Simulation summary

InB3Sb4 [Cm]
functional: HISS
V/N: 21.2 Å^3/atom

AlYLaZn [F-43m]
functional: HISS
V/N: 25.5 Å^3/atom

AuPtAg10 [Fmmm], biaxially strained by +1.5% in the (100) plane
functional: SOGGA
V/N: 16.5 Å^3/atom

rock-salt TiN [Fm-3m]
functional: r²SCAN
V/N: 9.5 Å^3/atom
measured: volume 9.51 Å³/atom (diffraction)

MoLuN3 [Cmcm]
functional: PET-OMAD-S (machine-learned potential)
V/N: 12.8 Å^3/atom

AlBiO3 [Cm]
functional: GGA-PBEsol
V/N: 11.7 Å^3/atom

Sc4As3Te [Cmmm]
functional: r²SCAN
V/N: 21.7 Å^3/atom

calcium scandium oxide [Fd-3m]
functional: r2SCAN+D3(BJ)
V/N: 13.2 Å^3/atom
measured: CaSc2O4 (Pnma): volume 12.20 Å³/atom (diffraction)

ordered Hf1.5Ti0.5CN [P4mm]
functional: WC
V/N: 11.4 Å^3/atom

NaLiHgSiSe4 [I-4]
functional: rMS-RPBEl
V/N: 27.3 Å^3/atom

β-tungstia [Pbcn], +1% [100] uniaxial strain
functional: r²SCAN
V/N: 13.6 Å^3/atom
measured: unstrained WO3 (P21/c): volume 13.22 Å³/atom (diffraction)

SnZn2Te2Se2 [P2], under 6 GPa pressure
functional: r²SCAN
V/N: 25.7 Å^3/atom

Cu2SiO4 [I-42d], biaxially strained by +1.6% in the (001) plane
functional: GGA-PBEsol
remark: doubtful
V/N: 11.1 Å^3/atom

HfSi3C4 [Amm2]
functional: GGA-PBEsol
V/N: 11.7 Å^3/atom

epsilon-Hf3N2
functional: OFR2
V/N: 13.6 Å^3/atom

ordered In0.75Ga0.25P0.5Sb0.5 [Cm], under 1 GPa pressure
functional: GGA-PBEsol
V/N: 27.7 Å^3/atom

SnTe2 [Pnnm]
functional: r²SCAN
V/N: 36.2 Å^3/atom

Cd4PbSe5 [Imm2]
functional: GGA-PBEsol
V/N: 30.0 Å^3/atom

Pb2SrS3 [P-3m1]
functional: DFT-LDA
V/N: 25.8 Å^3/atom

ThCu2Sb2 [P-3m1]
functional: HSE
V/N: 23.7 Å^3/atom

Cs2HgSe [Fm-3m]
functional: HSE
V/N: 41.3 Å^3/atom

ordered Mg0.25Zn0.75O [R-3m], under 4 GPa pressure
functional: DFT-LDA
V/N: 9.1 Å^3/atom

GaIn3NAs3 [P3m1]
functional: optB88-vdW
V/N: 24.9 Å^3/atom

SiGe4C [P3m1], +0.75% uniaxial strain along [1-100]
functional: DFT-LDA
V/N: 18.0 Å^3/atom